Calculated properties

[r2SCAN] Nb₂RuZn (space group P4/mmm): lattice parameter along the a axis = 2.964 Å, c-axis lattice parameter = 7.264 Å, mass per unit volume = 9.165 g/cc, mean nearest-neighbour (NN) spacing = 2.745 Å, average distance between Nb and its 8 nearest neighbours = 2.774 Å
[HSE06] MgZn₇Ge₄ (space group P-43m): enthalpy of formation = 0.02 eV atom⁻¹
[r2SCAN+D3(BJ)-ATM] CsK₂TlF₄ (space group Cm): electron effective mass m* = 0.89 m_e
[PET-OMat-S (machine-learned potential)] Sc₂GeSe (space group C2/m): cell volume per atom = 21.0 A^3/atom
[PBEsol] Pt2CuAl4 (space group P4/mmm): compression modulus = 156 GPa
[r2SCAN] BeHg₃S₄ (space group I-42m), (001)-plane biaxial strain: +1%: lowest Γ-point phonon frequency excluding acoustic modes (imaginary reported as negative) = 28.73 1/cm
[r2SCAN] wurtzite cadmium monosulfide (space group P6₃mc), (0001)-plane biaxial strain: +3%: cell volume per atom = 26.2 A^3/atom [measured: unstrained CdS (P63mc): volume 25.12 Å³/atom (diffraction)]
[WC] Er₃InO (space group Pm-3m), keeping the Sc₃InO lattice (remark: doubtful: differences from other cells or methods may come from unequal k-meshes, smearings or other settings): density of electronic states g(E) within roughly 0.2 eV on either side of the Fermi level = 8.275 states/eV per atom, spin polarisation in the vicinity of the Fermi level = -96.75 %